compound & space group & case & functional & remark & result & expt. \\
\hline
Ba$_{2}$ZrTiO$_{6}$ & Pmm2 & - & PBE & - & total-energy difference E − E_P4/mmm 0.00 meV/atom & - \\
ScCu2InO4 & P-3m1 & - & MACE-MPA-0 (machine-learned potential) & - & G$_{VRH}$ 36.15 GPa; Young's modulus (Voigt–Reuss–Hill average) 98.79 GPa; C$_{11}$ 175.5 GPa; C$_{12}$ 71.14 GPa; C$_{13}$ 86.01 GPa; C$_{33}$ 316.2 GPa & - \\
ZrHfSi$_{2}$ & P2$_{1}$/m & - & RPBE & - & N(E) within ~0.2 eV of E$_{F}$ 0.244 states/eV per atom & - \\
CdZn$_{4}$SSe$_{4}$ & Imm2 & - & PBE0@PBE & - & calculated min. direct gap 2.889 eV & - \\
CaNi2Si2 & I4/mmm & at 6 GPa & LDA & - & N(E) within ~0.2 eV of E$_{F}$ 0.561 states/eV per atom & - \\
Ba$_{2}$SrTi$_{3}$O$_{9}$ & Cmmm & - & rigid-ion Morse (force field) & - & lowest q = 0 optical phonon frequency ν$_{opt}$ (minus sign if imaginary) 91.30 1/cm & - \\
Nb$_{2}$InC MAX phase & - & under biaxial strain of +1.5% in the (11$\bar{2}$0) plane, other dimensions fixed & CHGNet 0.3.0 (machine-learned potential) & - & E$_{strain}$ 5.208 meV/atom; avg. in-plane stress (+ = tension) 3.081 GPa & - \\
cubic perovskite CsHgF$_{3}$ & - & (001) in-plane biaxial strain of -1% & PBE & - & cell volume per atom 20 Å^3/atom & unstrained CsHgF3 (Pm-3m): volume 19.09 Å³/atom (diffraction) \\
zinc-blende SnGe & - & - & LDA & - & cell volume per atom 28 Å^3/atom & - \\
ZnMnSeTe & R$\bar{3}$m & spin-paired calculation & LDA & - & N(E) within ~0.4 eV of E$_{F}$ 1.233 states/eV per atom & - \\
Ca$_{4}$GeBr$_{4}$ & P$\bar{4}$3m & - & PBE+D3(BJ) & - & cell volume per atom 35 Å^3/atom & - \\
marcasite-type RuAs2 & Pnnm & - & AM05 & - & directional harmonic mean hole mass ⟨1/m$_{h}$*⟩⁻¹ 0.284 m_e & - \\
Sc3BN4 & Pm & - & PBEsol & - & calculated bandgap energy 0.7 eV & - \\
Y$_{2}$Re$_{4}$GaGeC$_{2}$ & Amm2 & - & PBEsol & - & calculated bandgap energy 0.0 eV & - \\
S & C2/m & - & PBEsol & doubtful: the k-mesh, or the interpolation on it, may be too coarse & N(E) within ~0.2 eV of E$_{F}$ 0.170 states/eV per atom & - \\
HfRu$_{2}$N$_{3}$ & P$\bar{3}$m1 & - & SevenNet-0 (machine-learned potential) & doubtful: it relaxed to a cell whose proportions differ from the given one's by over 8%; without LO-TO splitting & highest Γ-point phonon frequency 703 1/cm & - \\